According to r²SCAN, In2MnHgF6 (Fm-3m) (remark: without LO-TO splitting) has a maximum zone-center phonon frequency (no LO-TO splitting) of 585 cm⁻¹.
At the r²SCAN level, orthorhombic LiAgGeO₃ (P2₁2₁2₁, orthorhombic) shows an electron effective mass m* of 0.45 m_0.
According to r²SCAN, tetragonal MgPtPd₂ (P4/mmm, tetragonal) has an electron-phonon resistivity at 300 K of 11.5 μΩ cm.
When unstrained Co2MnGa (L21 full Heusler, Fm-3m) is measured, a = 5.77 Å (300 K, powder XRD). At the r²SCAN level, full-Heusler Co₂MnGa (+2% isotropic strain within the (111) plane) shows a lattice parameter a of 5.739 angstrom, a volumetric mass density of 8.524 g cm⁻³, a mean NN distance of 2.440 angstrom, a shortest Ga–neighbor distance in the first coordination shell of 2.439 angstrom, a d_max from Ga to its first coordination shell of 2.500 angstrom and an out-of-plane strain normal to (111) of -0.701 %.
At the MACE-MPA-0 (machine-learned potential) level, hexagonal Ca₃PdAl₃Ge₂ (P6̄2m, hexagonal) (remark: without LO-TO splitting) shows a maximum zone-center phonon frequency (no LO-TO splitting) of 276 cm⁻¹.
At the r²SCAN level, monoclinic Y₄AsP₂Se (P2/m, monoclinic) (+0.75% isotropic strain within the (001) plane) (remark: without LO-TO splitting) shows a maximum zone-center phonon frequency (no LO-TO splitting) of 302 cm⁻¹.
At the r²SCAN level, tetragonal ZrNb₂Mo₃ (P4/mmm, tetragonal) (in the unit cell of TiNb₂Mo₃) shows a ρλ product along [001] of 7.010 10⁻¹⁶ Ω m².
At the GGA-PBEsol level, cubic CeAu₂Mg (Fm3̄m, cubic) shows a volumetric mass density of 10.93 g cm⁻³, a mean NN distance of 3.020 angstrom, a lattice parameter a of 6.975 angstrom and an average of the 8 shortest interatomic distances from the Mg site of 3.020 angstrom.
At the WC level, tetragonal AgCuAl₄ (P4/mmm, tetragonal) (in the unit cell of AgCuGa₄) shows a N(E) within ~0.2 eV of EF of 0.257 states/eV per atom.
At the GGA-PBEsol level, tetragonal Ga₄SbPBi₂ (I4̄, tetragonal) shows a lowest optical phonon frequency at Γ (imaginary shown as negative) of 41.53 cm⁻¹.
At the r²SCAN level, RuGe2 (C2/m) (+0.5% uniaxial strain along [100]) shows a lowest optical phonon frequency at Γ (imaginary shown as negative) of 123.1 cm⁻¹.
According to rVV10, triclinic AuOCl (P1̄, triclinic) (remark: without LO-TO splitting) has a maximum zone-center phonon frequency (no LO-TO splitting) of 578 cm⁻¹.